YbNi2Sn (Fm-3m): theory against experiment

Volume
- calculated, r2SCAN meta-GGA: 16.3 Å³/atom
- experiment: 16.04 Å³/atom (diffraction)